{"formula": "C₁₄H₁₅NO₇", "sg": "P2₁, No. 4", "xc": "r²SCAN+rVV10", "m_h* along b [m0]": 18, "effective mass of holes at an angle of 25° to [101] [m0]": 24, "effective mass of holes at an angle of 18° to [101̄] [m0]": 47}
{"formula": "TlSe-type TlInS₂", "xc": "HSE", "calculated band gap [eV]": 1.40, "experimental value": "TlInS2 (layered, C2/c): band gap = 2.28 eV (fundamental absorption edge)"}
{"formula": "La7Pt5", "sg": "C2/m", "xc": "r²SCAN", "ε″ (interband, 0.5 eV)": 83, "ε″ (interband, 0.75 eV)": 51, "ε″ (interband, 1 eV)": 38, "ε″ (interband, 1.25 eV)": 29, "ε″ (interband, 1.5 eV)": 21, "ε″ (interband, 2 eV)": 12}
{"formula": "Cs2Ti(BO3)2", "sg": "R-3m", "xc": "r²SCAN", "formation energy from the elements [eV per atom]": -2.64}
{"formula": "Sr₂Ni₃RhSb₄", "sg": "P4̄m2, No. 115", "xc": "r²SCAN", "Sr-4d N(E_F) per eV per Sr atom": 0.39, "Ni-3d N(E_F) per eV per Ni atom": 0.73, "Rh-4d N(E_F) per eV per Rh atom": 1.00, "Sb-5s N(E_F) per eV per Sb atom": 0.065, "Sb-5p N(E_F) per eV per Sb atom": 0.42}
{"formula": "C₄H₆B₁₂Cs₂I₁₂N₂", "sg": "C2/m, No. 12", "xc": "r²SCAN+rVV10", "hull distance [meV per atom]": 164, "crystal binding energy relative to isolated atoms [eV per atom]": 4.27, "ρ_calc [g/cm^3]": 3.76, "DFT+SOC formation energy [eV per atom]": -0.341}
{"formula": "CsTlZrF₆", "sg": "P312, No. 149", "xc": "r²SCAN", "valence-band hole effective mass within the ab plane [m0]": 8.4, "m_h* along c [m0]": 31}
{"formula": "K3ZnB5O10", "sg": "P21/c", "xc": "r²SCAN", "V/N [Å3/atom]": 13.3}
{"formula": "SrMgCd₂F₈", "sg": "P2/m, No. 10", "xc": "r²SCAN", "number of 4d electrons per cadmium atom in filled states": 10, "VBM-referenced center of mass of the occupied Cd 4d partial DOS [eV]": -4.66, "number of 2p electrons per fluorine atom in filled states": 5.8, "VBM-referenced center of mass of the occupied F 2p partial DOS [eV]": -1.53}
{"formula": "Y2RuGa4Ge2", "sg": "I4/mmm", "xc": "r²SCAN", "modulus of rigidity [GPa]": 48.6, "Young's modulus (Y) [GPa]": 123, "transverse contraction ratio": 0.27, "ρ_calc [g/cm^3]": 6.69, "bulk modulus of elasticity [GPa]": 89.1, "Ranganathan–Ostoja-Starzewski anisotropy index": 0.05}
{"formula": "Ba3Mg2Cu2P4", "sg": "P-3m1", "xc": "r²SCAN", "number of 5p electrons per barium atom in filled states": 6.0, "VBM-referenced center of mass of the occupied Ba 5p partial DOS [eV]": -13.66, "number of 3d electrons per copper atom in filled states": 9.8, "VBM-referenced center of mass of the occupied Cu 3d partial DOS [eV]": -2.93, "number of 3p electrons per phosphorus atom in filled states": 4.8, "VBM-referenced center of mass of the occupied P 3p partial DOS [eV]": -2.52}
{"formula": "Sc₆As₂Se₃S", "sg": "C2/m, No. 12", "xc": "r²SCAN", "elastic stiffness C44 [GPa]": 85.4, "elastic stiffness C55 [GPa]": 50.9, "elastic stiffness C66 [GPa]": 44.5, "elastic stiffness C15 [GPa]": 17.9, "elastic stiffness C25 [GPa]": -9.2, "elastic stiffness C35 [GPa]": -7.8}